According to PBEsol, SbAl2P3 (No. 156) has a lowest zone-center optical phonon frequency (negative if imaginary) of 19.02 cm-1.
According to WC, Ru2RhNi (No. 47) has a density of states N(E) averaged over approximately EF ± 0.2 eV of 1.377 states/eV per atom and an average Fermi velocity of 3.218 10⁵ m/s.
According to PBEsol, Ca2SiO4 (P21/c) (-3% uniaxial strain along [100]) has a V/N of 13.3 Å^3/atom. As measured, unstrained Ca2SiO4 (P21/c) has a volume of 12.32 Å³/atom (diffraction).
At the PBE level, Zn3GaAlO6 (No. 160) ([0001] axis strained uniaxially by +3%) shows a mh* (harmonic average over directions) of 1.171 m_e.
According to SevenNet-l3i5 (machine-learned potential), Fe2InSb (No. 187) has a V/N of 18.3 Å^3/atom.
At the r2SCAN level, Ba2CaTi3O9 (No. 164) (in the unit cell of Ba2SrTi3O9) shows an avg. NN distance rNN of 2.142 Å and a mean distance d_avg of the 12 nearest atoms from the Ca site of 2.783 Å.
At the PBE level, KGeSbBr2 (No. 187) (pressure: 1.5 GPa) shows a calculated band gap Eg of 0.00 eV.
At the r2SCAN level, CdHgC2S6 (No. 148) shows a calculated min. direct gap of 1.342 eV.
At the PBE level, ZrTiMoSi6 (P2) shows a V/N of 14.8 Å^3/atom.
According to PBE+SOC, CdZnS2 (No. 156) ([0001] axis strained uniaxially by +1%) has a calculated min. direct gap of 1.364 eV.
According to HSE06@PBE, Al3GaSb2As2 (No. 42) ((001) in-plane biaxial strain of -0.8%) has a calculated band gap Eg of 1.09 eV.
At the PBE level, Cs2PbSnI6 (P4/m) (-1% biaxial strain in the (001) plane) shows a calculated min. direct gap of 0.673 eV. In the lab, Cs2PbSnI6 (alloy, Pnma) shows a band gap of 1.35 eV (film, optical absorption onset).
At the LDA level, AlB3As4 (Imm2) (remark: doubtful: it includes the strain energy of another functional's geometry) shows an enthalpy of formation of 0.56 eV per atom.
At the r2SCAN level, hexagonal La2O3 (P-3m1) (-3% biaxial strain in the (0001) plane) (remark: without LO-TO splitting) shows an ω_max(Γ) of 448 cm-1. Measurements on unstrained La2O3 (P-3m1) find a highest zone-centre phonon of 408 cm⁻¹ (single crystal, Raman spectroscopy).
According to PET-MAD-S 1.6 (machine-learned potential), Au2In (No. 38) ((001) in-plane biaxial strain of -3%) has a strain energy Es of 8.162 meV atom⁻¹ and a ⟨σ∥⟩ (tension positive) of -2.188 GPa.
At the r2SCAN level, PtPdTe2Se2 (No. 6) (pressure: 1 GPa) shows a density of states N(E) averaged over approximately EF ± 0.2 eV of 0.384 states/eV per atom.
According to PBEsol, a sheet of HfZrS4 (+2.4% uniaxial strain along a shortest lattice vector, other dimensions held) has a lowest zone-center optical phonon frequency (negative if imaginary) of 56.87 cm-1.
According to PBE, Co3NiB2 (No. 42) has a V/N of 8.7 Å^3/atom.
At the r2SCAN level, P2MnFeO6 (No. 160) shows a magnetic moment per atom of 0.00 Bohr magnetons per atom.
At the PBEsol level, Nb3AlN4 (No. 187) shows a density of states N(E) averaged over approximately EF ± 0.2 eV of 0.049 states/eV per atom.
According to PBEsol, LiF (Fm-3m) (+0.8% uniaxial strain along [001]) has a mass per unit volume of 2.685 g/cc, an avg. NN distance rNN of 1.995 Å, a minimum first-shell distance around Li of 1.995 Å, a first-shell Li bond distance (max.) of 2.015 Å and a strain averaged over the two transverse directions of -0.205 %. As measured, unstrained LiF (cubic, Fm-3m) has a density of 2.63 g/cm³.
According to CHGNet 0.3.0 (machine-learned potential), PdCoOSe (No. 160) ([0001] axis strained uniaxially by +1.5%) has a strain energy Es of 0.129 meV atom⁻¹ and a stress along the uniaxial loading direction (positive for tension) of 0.524 GPa.
According to AM05, HfTi2NbN4 (No. 10) (pressure: 16 GPa) has a density of states N(E) averaged over approximately EF ± 0.2 eV of 0.381 states/eV per atom.
According to r2SCAN, Ba2MnO3F (No. 129) has a calculated lowest unoccupied minus highest occupied band energy on the Brillouin-zone sampling grid (can exceed the band gap, 0 if smaller than 0.1 eV) of 0.00 eV.
According to SevenNet-0 (machine-learned potential), SrTiRu6Si4 (P6/mmm) has a lowest zone-center optical phonon frequency (negative if imaginary) of -121.5 cm-1.
According to PBEsol, YSc2N3 (No. 164) ([0001] axis strained uniaxially by -2%) has a lowest zone-center optical phonon frequency (negative if imaginary) of 161.3 cm-1.
At the PBEsol level, SnC3O8 (C2) shows a V/N of 9.4 Å^3/atom.
At the GW (G₀W₀@PBEsol) level, NiAs2 (nickel diarsenide) (No. 15) shows a calculated band gap Eg of 0.47 eV. Measurements on NiAs2 (β, rammelsbergite, marcasite type, Pnnm) find a band gap of 0.05 eV (ceramic, approximate thermal gap from 400-500 K data, sintered sample, resistivity versus temperature).
According to PET-OMat-S (machine-learned potential), Ni4SiGe3 (No. 31) has an enthalpy of formation of -0.33 eV per atom.
At the PBE level, PdCu5 (No. 12) ((010) in-plane biaxial strain of +0.8%) shows a lattice constant a of 13.49 Å, a b of 2.662 Å, a unit cell dimension c of 4.513 Å, a mass per unit volume of 9.153 g/cc, an avg. NN distance rNN of 2.581 Å and a minimum first-shell distance around Pd of 2.620 Å.
At the PBEsol level, Fe3ScC (No. 221) (in the unit cell of Fe3AlC) shows a density of states N(E) averaged over approximately EF ± 0.2 eV of 1.124 states/eV per atom, a G_VRH of 158.7 GPa, an E_VRH of 404.2 GPa, a C11 of 590.8 GPa, a C12 of 150.1 GPa and a C44 of 127.1 GPa.
According to MACE-MPA-0 (machine-learned potential), NbSn2O6 (No. 164) (remark: doubtful: it relaxed to a cell whose proportions differ from the given one's by over 8%) has an enthalpy of formation of -1.90 eV per atom.